AuNb2C [#166]
functional: MACE-MPA-0 (machine-learned potential)
remark: without LO-TO splitting
top zone-centre optical mode: 453 1/cm

Sr4GeTeI2 [P2/m], +3% uniaxial strain along [100], other dimensions held
functional: PET-OMAD-S (machine-learned potential)
remark: without LO-TO splitting
top zone-centre optical mode: 156 1/cm

MnW3Ta2 [#166]
functional: r2SCAN+rVV10
calculated electronic band gap: 0.00 eV

ordered Cd0.5Hg0.5BeTe2 [#156]
functional: PBEsol
average electron effective mass: 0.08 m_0

Be2Zn2STe3 [Pmm2]
functional: HSE06
V/N: 23.2 Å³/atom

Hg4ZnMgSe4Te2 [#8], at a pressure of 2 GPa
functional: PBEsol
remark: without LO-TO splitting
top zone-centre optical mode: 282 1/cm

wurtz-stannite CdAg2SiS4, (010) in-plane biaxial strain of -0.8%
functional: LDA
calculated Eg^dir: 0.890 eV
measured: unstrained CdAg2SiS4 (Pmn21): band gap 2.56 eV (powder, diffuse reflectance)

P2S [#11]
functional: rev-vdW-DF2
frequency of the lowest Γ-point optical mode (negative values denote imaginary frequencies): 117.0 1/cm

Al4SiC4 [#186], biaxially strained by +1.5% in the (0001) plane, cell otherwise fixed
functional: r2SCAN
remark: without LO-TO splitting
top zone-centre optical mode: 909 1/cm

Ni3RuLu2 [#166]
functional: HSE06
remark: without LO-TO splitting
top zone-centre optical mode: 278 1/cm

BiLi4K2As [#25]
functional: AM05+SOC
remark: doubtful: it includes the strain energy of another functional's geometry
E_form: -0.48 eV per atom

MgAu2O4 [I41/a]
functional: HISS+SOC
calculated Eg^dir: 3.790 eV
direction-averaged hole mass mh (harmonic mean): 0.694 m_0

GaTa6Sb [#200]
functional: LAK
E_form: -0.12 eV per atom

YLa3S8 [#1]
functional: PBEsol
V/N: 24.3 Å³/atom

Mo2VHf2 [#166], uniaxially strained by +3.6% along [11-20], zero transverse strain
functional: PET-OMAD-S (machine-learned potential)
remark: without LO-TO splitting
top zone-centre optical mode: 214 1/cm

LaMnCo2 [R-3m]
functional: optPBE-vdW
magnetic moment per atom: 0.87 Bohr magnetons per atom